Simulation summary

We ran HSE06 hybrid DFT on cubic Fe3As (No. 221) and found that its DOS within ~0.2 eV of E_F is 0.212 states/eV per atom, its spin polarisation in the vicinity of the Fermi level is 8.09 % and its largest atomic spin magnetic moment is 3.002 μ_B. We ran HSE06 hybrid DFT on a neutral In antisite on the Sn site (In_Sn) in orthorhombic SnIn2Ba5 (No. 69) (32-atom host supercell) and found that its DOS within ~0.4 eV of E_F is 0.860 states/eV per atom. We ran r2SCAN meta-GGA on triclinic Hf3Sb (No. 1) and found that its DOS within ~0.4 eV of E_F is 0.612 states/eV per atom. When a neutral Fe vacancy in FeIn2S4 (I-42m) (35-atom cell) is calculated with PBE0-1/3 (remark: doubtful), the theoretical largest energy gap near the Fermi level is 2.767 eV and the theoretical electronic gap between occupied and empty levels is 2.767 eV. Measurements on undoped FeIn2S4 (alloy, Fd-3m) find a band gap of 1.46 eV (20 K, optical transmission). When vanadium incorporated on the Mo sublattice in β-Mo2ZrO8 (site fraction 1/8) is calculated with HSE06 hybrid DFT (remark: doubtful: the cell isn't fully relaxed), the energy of substitution is 0.85 eV. When a neutral Sc vacancy (V_Sc) (site 2 of 6) in orthorhombic GaSc6YN8 (No. 25) (32-site supercell, all Δμ = 0 relative to the elemental phases) is calculated with r²SCAN+rVV10, the energy of formation is 10.18 eV. We ran r2SCAN meta-GGA on trigonal TlPbRbBr6 (No. 149) and found that its volume per atom is 40.4 Å³ per atom. We ran r2SCAN meta-GGA on a neutral W vacancy in Ta3W (R-3m) (32-atom cell) and found that its DOS within ~0.4 eV of E_F is 1.013 states/eV per atom. We ran DFT (PBEsol) on S incorporated on the Si sublattice (S_Si) in orthorhombic Ca3SiO (No. 74) (site fraction 1/6) and found that its energy of substitution is -0.61 eV. When the (101) surface of Nb4MoGe3 (I4/mcm) (11.3 Å film) is calculated with HISS (remark: doubtful: it includes the strain energy of another functional's geometry), the surface energy σ is 2.12 J/m². When monoclinic CdSn5Te5Se (No. 8) is calculated with PET-MAD-S 1.6 (machine-learned potential), the volume per atom is 31.6 Å³ per atom. We ran HSE03 on the (0 0 1) RhInO3 perovskite surface (10.5 Å thin film) (remark: doubtful: it includes the strain energy of another functional's geometry) and found that its surface energy σ is 1.55 J/m². When tetragonal Cu4AgCa2As3 (No. 115) is calculated with SevenNet-0 (machine-learned potential), the volume per atom is 18.0 Å³ per atom. When ZnGaAlSe3Te (P1) is calculated with HSE06 hybrid DFT, the theoretical largest energy gap near the Fermi level is 2.562 eV and the theoretical electronic gap between occupied and empty levels is 2.562 eV. When a 2D sheet of monoclinic CuF3 (No. 12) (1L) is calculated with r²SCAN+D3(BJ), the VBM depth below vacuum is 10.17 eV. When Hf3Zr3GaBi2 (P-62m) is calculated with PET-MAD-S 1.6 (machine-learned potential) (remark: without LO-TO splitting), the highest optical phonon frequency at Γ is 262 cm⁻¹. We ran HSE06 hybrid DFT on a neutral P vacancy (V_P) (site 2 of 2) in monoclinic Al3N2P (No. 8) (36-atom host supercell) and found that its theoretical largest energy gap near the Fermi level is 0.863 eV, its theoretical electronic gap between occupied and empty levels is 0.863 eV, its net spin magnetic moment per cell is 1 μ_B and its largest atomic spin magnetic moment is 0.084 μ_B. We ran r2SCAN meta-GGA on orthorhombic Zr3N2 (No. 71) and found that its Debye temperature from elastic constants is 548.9 K. When the (1 1 0) cubic Ga2MgCa surface (No. 225) (12.2 Å thin film) is calculated with SG4, the theoretical band gap E_g is 0.00 eV. We ran r2SCAN meta-GGA on Te incorporated on the Zn sublattice (Te_Zn) in monoclinic WZnO4 (No. 13) (site fraction 1/4) and found that its lattice parameter a is 4.777 Å, its unit cell dimension b is 5.657 Å, its unit cell dimension c is 5.094 Å, its average of the 6 shortest interatomic distances from the doping site is 2.179 Å and its change in cell volume per atom is 4.608 %. When GaAl4PSb4 (Imm2) is calculated with HSE06 hybrid DFT, the lattice parameter a is 4.264 Å, the unit cell dimension b is 21.33 Å, the unit cell dimension c is 6.007 Å, the crystallographic density D_x is 4.228 g cm⁻³, the mean distance to the closest neighbouring atom is 2.552 Å and the minimum atomic pair distance r_min is 2.384 Å. When tetragonal NaFrTe (No. 129) is calculated with r²SCANh, the theoretical band gap E_g is 2.66 eV. When triclinic V2O3F3 (No. 1) is calculated with SOGGA, the largest atomic spin magnetic moment is 0.591 μ_B. When Pt5Se8Te2 (P3m1) is calculated with HSE06+D3(BJ), the DOS within ~0.4 eV of E_F is 0.207 states/eV per atom. When orthorhombic TaBa2As3 (No. 63) is calculated with HISS, the DOS within ~0.4 eV of E_F is 0.203 states/eV per atom. When tetragonal GaZr4Si (No. 97) is calculated with HISS, the DOS within ~0.4 eV of E_F is 0.572 states/eV per atom. When tetragonal NiCo2Ta (No. 119) is calculated with SevenNet-0 (machine-learned potential), the volume per atom is 12.2 Å³ per atom. When tetragonal Ru3Nb (No. 139) is calculated with DFT-LDA (remark: doubtful: it includes the strain energy of another functional's geometry), the heat of formation is -0.02 eV per atom. We ran PET-OMAD-S (machine-learned potential) on a neutral As vacancy (V_As) in tetragonal La2AsSe (No. 123) (32-site supercell, all Δμ = 0 relative to the elemental phases) and found that its energy of formation is 2.94 eV. We ran DFT (PBEsol) on a neutral Mn vacancy (V_Mn) in tetragonal MnRb3H5 (No. 140) (36-site supercell, all Δμ = 0 relative to the elemental phases) (remark: not the ground state; doubtful: the cell, or its vacuum, may be too small for this result) and found that its energy of formation is -0.42 eV. When a neutral Cu interstitial (Cu_i) in monoclinic BiCsO2 (No. 15) (32-site supercell, all Δμ = 0 relative to the elemental phases) is calculated with r2SCAN meta-GGA, the energy of formation is 1.95 eV. We ran HSE06 hybrid DFT on the (100) surface of CaLaZn (I4mm) (5.4 Å film) and found that its work function φ is 3.23 eV.